DFT results

Calculations on a (110) film of AlRu (about 12 Å thick) with r2SCAN yield a work function of 4.75 eV.

With PBE, we obtain for a HfO4W(100) slab (#31) (9.1 Å film) a work function of 2.86 eV.

With r2SCAN, we obtain for a HfPtSi(001) slab (#62) (11.3 Å film) a work function of 4.15 eV.

With PBEsol, we obtain for the (010) surface of Ba2CuO3 (Immm) (6.2 Å film) a work function of 3.01 eV.

With r2SCAN, we obtain for a Cd3MgO4(010) slab (#38) (4.3 Å film) a work function of 5.34 eV.

Calculations on a Ca2N(11-20) slab (#166) (5.4 Å film) with PBE yield a work function of 2.42 eV. When Ca2N (R-3m) is measured, the work function is 2.6 eV (photoemission).

With LDA, we obtain for a Mo6Ti(100) slab (#12) (8.9 Å film) a work function of 4.34 eV.

Calculations on an Ag2Si2Sr(100) slab (#139) (8.8 Å film) with r2SCAN+D3(BJ) yield a work function of 3.83 eV.

Calculations on a C2LiMo(11-20) slab (#166) (4.6 Å film) with r2SCAN yield a work function of 4.75 eV.

With HSE06, we obtain for a sheet of NbSSe (remark: doubtful: this k-mesh is coarse for a metal) a work function of 4.69 eV.

With PBEsol, we obtain for the (101) surface of PtSi4 (P4/nbm) (7.3 Å film) a work function of 4.65 eV.

Calculations on an Al3Cu2In(110) slab (#42) (8.6 Å film) with PBEsol+D3(BJ) yield a work function of 4.27 eV.

With PBE, we obtain for a Cu2Se2Tl(100) slab (#139) (5.7 Å film) a work function of 5.12 eV.

Calculations on an As2Ru2Sr(100) slab (#139) (8.3 Å film) with r2SCAN yield a work function of 3.99 eV.

With PBE, we obtain for an orthorhombic FeS2(001) slab (8.5 Å film) (remark: doubtful) a work function of 4.99 eV.

Calculations on a (100) film of MoSi2Ti (about 8 Å thick (on the ordered crystal's own axes)) with PBE yield a work function of 4.29 eV.

Calculations on the (110) surface of Ni (Fm-3m) (14.7 Å film) with PBEsol yield a work function of 4.67 eV. In experiments on it, the work function is 5.04 eV (fcc, single crystal, (110) face, photoemission).

With LDA, we obtain for a Ge2NiPd(010) slab (#11) (7.0 Å film) a work function of 4.81 eV.

With PBEsol, we obtain for a β-Co(110) slab (7.3 Å film) a work function of 4.49 eV. Experiment gives Co (fcc, Fm-3m) a work function of 5 eV.

With LDA, we obtain for a GeRh(11-20) slab (#186) (5.6 Å film) a work function of 4.66 eV.

With PBE, we obtain for a Co2Cu(100) slab (#12) (9.0 Å film) a work function of 4.48 eV.

Calculations on the (110) surface of TiNbC2 (P4/mmm) (11.0 Å film) with r2SCAN yield a work function of 3.72 eV.

With LDA, we obtain for an Al4N5Y(100) slab (#12) (8.7 Å film) a work function of 5.08 eV.

Calculations on the (100) surface of YCo2Ge2 (I4/mmm) (7.8 Å film) with r2SCAN yield a work function of 4.26 eV.

With PBE, we obtain for a substitutional chlorine impurity at the selenium site in a sheet of In2SSe (1 in 9) (remark: doubtful) a work function of 3.98 eV.

Calculations on a face-centered cubic Ir(110) slab (8.2 Å film) with LDA yield a work function of 5.32 eV. Measurements on it find a work function of 5.42 eV (single crystal, (110) face, recommended value from a review of measurements).

With vdW-DF-C09, we obtain for a HfN5Zr4(001) slab (#87) (6.8 Å film) a work function of 2.17 eV.

With PBE, we obtain for the (10-10) surface of NiAs-type CrSe (P63/mmc) (13.1 Å film) (remark: not the ground state) a work function of 4.59 eV.

Calculations on a Ga2Ni3Sb2(001) slab (#12) (5.1 Å film) with LDA yield a work function of 4.68 eV.

With PBEsol, we obtain for a hcp Pb(0001) slab (11.7 Å film) a work function of 3.84 eV. In the lab, Pb (Fm-3m) shows a work function of 4.14 eV (photoelectric).

With LDA, we obtain for an AsNbPTa(010) slab (#44) (5.1 Å film) (remark: doubtful: the cell's symmetry or starting geometry may have kept it from a lower structure) a work function of 4.72 eV.

With PBEsol+D3(BJ), we obtain for a Cu(110) slab (#225) (7.6 Å film) a work function of 4.57 eV. Experiment gives it a work function of 4.45 eV (fcc, (110) face).